[r²SCAN] delafossite AgGaO2 (R-3m): bulk modulus = 160 GPa [measured: bulk modulus = 169 GPa (3-layer polytype, powder, synchrotron XRD to 9.7 GPa)]
[r2SCAN+rVV10] cubic Mg24Zn7TiTe32 (P-43m): shear modulus = 15 GPa, Young's modulus = 39 GPa
[HSEsol] monoclinic Mg2ZnS3 (Cc): volume = 21 Å³ per atom
[r²SCAN] Ho5TeS4 (R-3m): density = 8.17 g/cm³, energy above competing phases = 30 meV/atom, states at Fermi level = 0.49 per eV per atom
[HSE] monoclinic Sc4Al2O9 (P21/c): calculated least direct gap = 6.25 eV
[r²SCAN] orthorhombic Co2AlB2 (Cmmm), (111) face: adsorption energy of whole NH3 in r2SCAN = -0.96 eV
[r²SCAN] monoclinic Ga3AlN4 (Cm): volume = 11 Å³ per atom
[HSE] monoclinic Nd2MnRhO6 (P21/c) (remark: 4f levels left out): calculated band gap = 2.0 eV